Simulation summary

PBEsol gives the (111) surface of L12-ordered Au₃Cu (t_film = 9.2 Å) an electron work function of 5.13 eV.
optB88-vdW gives the (110) surface of B1 ZrN (t_film = 8.1 Å) an electron work function of 3.27 eV. As measured, ZrN (Fm-3m) has a work function of 3.9 eV.
PBE predicts that the (101̄0) surface of rhombohedral Li₅Bi in R32, No. 155 (t_film = 6.1 Å) has an electron work function of 2.92 eV.
LDA predicts that the (101̄0) surface of delta-Ni₂Al₃ in P3̄m1, No. 164 (t_film = 10.5 Å) has an electron work function of 4.64 eV.
PBE gives the (0001) surface of hexagonal close-packed Pd (t_film = 4.6 Å) an electron work function of 5.23 eV. Experimentally, Pd (Fm-3m) has a work function of 5.12 eV (given as chemical potential of solid metal).
PBE predicts that the (110) surface of cubic OsRhAl₂ in Fm3̄m, No. 225 (t_film = 8.4 Å) has an electron work function of 4.84 eV.
RPBE predicts that a (001) film of AuGa (about 13 Å thick, with aluminum in place of the outermost gallium) has an electron work function of 4.07 eV.
PBEsol predicts that the (0001) surface of rhombohedral ordered W₀.₈Mo₀.₂ in R3̄m, No. 166 (t_film = 9.1 Å) has an electron work function of 4.25 eV.
optB88-vdW predicts that the (010) surface of tetragonal PdIn₂ in I4/mmm, No. 139 (t_film = 5.5 Å) has an electron work function of 4.08 eV.
PBEsol gives the (110) surface of CuAu-type NaBi (t_film = 12.0 Å) an electron work function of 3.58 eV.
PBEsol predicts that the (110) surface of Si3C in Imm2 (6.5 Å film) has an electron work function of 4.65 eV.
PBEsol gives the (110) surface of B2 RuAl (t_film = 10.5 Å) an electron work function of 4.81 eV.
PBE gives a (110) film of NiZn (about 8 Å thick, with mercury in place of the outermost zinc) an electron work function of 4.53 eV.
PBE predicts that the (101̄0) surface of trigonal ZrTa₂C₃ in P3̄m1, No. 164 (t_film = 8.4 Å) has an electron work function of 4.45 eV.
PBE gives the (001) surface of Cr in Im-3m (10.0 Å film) (remark: doubtful) an electron work function of 4.05 eV. Experiment gives Cr (α, bcc, Im-3m) a work function of 4.5 eV.
r2SCAN gives the (100) surface of PtNiAl2 in P21 (9.5 Å film) an electron work function of 4.56 eV.
optB88-vdW predicts that the (110) surface of pyrite PdSe₂ (t_film = 6.7 Å) has an electron work function of 5.16 eV. When PdSe2 (puckered pentagonal layered, Pbca) is measured, the work function is 4.88 eV (film, 20 layers, Kelvin probe force microscopy).
LDA gives a sheet of HfZrSe2Te2 in Pm (1 layer) an electron work function of 5.10 eV.
PBE+D4 predicts that the (010) surface of Ca2GaSb in Amm2 (6.9 Å film) has an electron work function of 3.22 eV.
PBEsol predicts that the (100) surface of Au3CuSn4 in C2/m (16.2 Å film) has an electron work function of 4.60 eV.
PBEsol predicts that the (010) surface of monoclinic PbSi₃CGe₃ in Cm, No. 8 (t_film = 3.8 Å) has an electron work function of 4.88 eV.
PBE gives the (001) surface of B31 NiSi (t_film = 8.4 Å) an electron work function of 4.53 eV. In experiments on NiSi (Pnma), the work function is 4.82 eV.
PBE gives the (001) surface of ZrSi2-type HfSi₂ (t_film = 9.1 Å) an electron work function of 4.37 eV. When HfSi2 (Cmcm) is measured, the work function is 4.51 eV (298 K).
PBEsol gives the (11-20) surface of Ga3AsSb2 in P3m1 (6.3 Å film) an electron work function of 4.74 eV.
PBEsol gives the (112̄0) surface of trigonal HfWC in P3m1, No. 156 (t_film = 7.7 Å) an electron work function of 3.55 eV.
LDA predicts that the (111) surface of fluorite-type NiSi₂ (t_film = 12.5 Å) has an electron work function of 4.73 eV. Measurements on NiSi2 (Fm-3m) find a work function of 5.03 eV.
PBEsol predicts that the (0001) surface of trigonal MnFe₂Ni₉ in P3̄m1, No. 164 (t_film = 12.1 Å) has an electron work function of 5.19 eV.
LDA gives the (101̄1) surface of alpha-MoB₂ in P6/mmm, No. 191 (t_film = 4.1 Å) an electron work function of 5.16 eV.
PW91 gives the (110) surface of NbP in I41md (5.9 Å film) an electron work function of 3.87 eV.
LDA predicts that the (110) surface of orthorhombic Mn₂PtNi in Pmmm, No. 47 (t_film = 4.2 Å) (remark: doubtful) has an electron work function of 5.60 eV.
PBE gives the (100) surface of monoclinic TaWGe₂Si₂ in C2/m, No. 12 (t_film = 4.1 Å) an electron work function of 4.40 eV.
PBE gives the (001) surface of pyrite-type RhSe₂ (t_film = 12.2 Å) an electron work function of 4.73 eV.